DFT results

Experiment gives unstrained ZnO (P63mc) a volume of 11.90 Å³/atom (293 K, diffraction). When rock-salt zinc oxide (Fm3̄m, cubic) (-1.5% uniaxial deformation along [001]) is calculated with PET-OMat-S (machine-learned potential), the volume is 10.2 Å³/atom.

When CoIn₆ (P4/mmm, tetragonal) (+2% uniaxial deformation along [100]) is calculated with DFT-PBEsol, the density of states within about 0.2 eV of the Fermi level is 0.612 states/eV per atom, the energy relative to the unstrained cell is 2.180 meV/atom and the uniaxial stress, positive in tension is 1.212 GPa.

Experiment gives unstrained V2O5 (Pmmn) a smallest direct gap of 2.3 eV (powder, diffuse reflectance). When V2O5 (C2/c) (on the lattice of Ta2O5) is calculated with GW (G0W0@r2SCAN), the theoretical smallest direct gap is 2.841 eV.

We ran DFT-r2SCAN on Lu₃ZrAs₄ (Cmmm, orthorhombic) (remark: without LO-TO splitting) and found that its top optical phonon is 214 cm-1.

When In₃Al₃Sb₄As₂ (P3m1, trigonal) is calculated with DFT-PBEsol, the volume is 29.7 Å³/atom.

We ran DFT-r2SCAN on Ba₂GaNbO₆ (Fm3̄m, cubic) (remark: doubtful) and found that its mean electron mass is 1.72 m_e.

When TaW₇ (P4/mmm, tetragonal) is calculated with DFT (LDA), the density of states within about 0.2 eV of the Fermi level is 0.368 states/eV per atom.

When Zr₄FeNiAs₂ (Pm, monoclinic) is calculated with DFT-r2SCAN, the volume is 17.7 Å³/atom.

We ran DFT-PBEsol on TiPtNi₂Al₄ (R3m, rhombohedral) and found that its volume is 13.5 Å³/atom.

We ran HISS on Ba2MnP2O8 (C2/m) (+1.6% biaxial strain in the (001) plane, other dimensions held) and found that its mean electron mass is 0.82 m_e.

We ran DFT-PBEsol on Gd₂Sc₂O (P4/mmm, tetragonal) (at p = 8 GPa) and found that its lattice constant a is 4.798 Å, its lattice constant c is 4.159 Å, its density is 7.291 g/cm³ and its mean distance to the nearest neighbour is 2.426 Å.

We ran SCAN+rVV10 on MoSn3S4Se4 (Pm) and found that its theoretical band gap is 0.00 eV.

When K₄Li₂AlGaP₄ (I222, orthorhombic) (at p = 6 GPa) is calculated with DFT-HSE06, the theoretical band gap is 2.72 eV.

We ran vdW-DF3-opt2 on C₁₃H₁₀N₄O₅ (C2, monoclinic) (+3% (010) biaxial strain) and found that its theoretical smallest direct gap is 2.017 eV.

When Zr₃Ni₄Zn₂ (C2/m, monoclinic) is calculated with AM05, the density of states within about 0.2 eV of the Fermi level is 0.709 states/eV per atom.

When hafnium titanate (P4̄2₁m, tetragonal) (+1% (001) biaxial strain) is calculated with DFT (LDA), the volume is 11.3 Å³/atom.

We ran DFT-PBEsol on NdNiAl₂ (Cmcm, orthorhombic) (+1% uniaxial deformation along [001]) and found that its lattice constant a is 4.049 Å, its lattice constant b is 10.37 Å, its lattice constant c is 6.980 Å, its density is 5.822 g/cm³, its mean distance to the nearest neighbour is 2.525 Å and its shortest distance from Al to its first shell of neighbours is 2.442 Å.

We ran DFT-PBEsol on MnInSi (Pnma, orthorhombic) (remark: without LO-TO splitting) and found that its top optical phonon is 391 cm-1.

We ran vdW-DF-cx on Ga₄Al₃P₂As₅ (R3m, rhombohedral) and found that its theoretical smallest direct gap is 1.001 eV.

As measured, LiLa2RuO6 (P21/c) has an ordered moment of 2.2 μB (for Ru, give or take 0.2, by neutron diffraction). When double perovskite LiLa₂RuO₆ is calculated with optB88-vdW, the largest spin moment on one atom is 1.790 μB.

When inverse Heusler Fe₂CoGe (-2% (110) biaxial strain) is calculated with DFT-r2SCAN, the volume is 11.3 Å³/atom.

When RuCuP (F4̄3m, cubic) (using the RuPtP cell parameters) is calculated with MS1, the density of states within about 0.2 eV of the Fermi level is 0.522 states/eV per atom and the mean Fermi velocity is 5.964 10⁵ m/s.

We ran PET-OMat-S (machine-learned potential) on Ti₂V₂C₃ (R3̄m, rhombohedral) and found that its lowest optical phonon at the zone centre (negative if imaginary) is 117.0 cm⁻¹.

We ran DFT-PBEsol on Mn₃Rh (P4̄m2, tetragonal) and found that its theoretical band gap is 0.00 eV.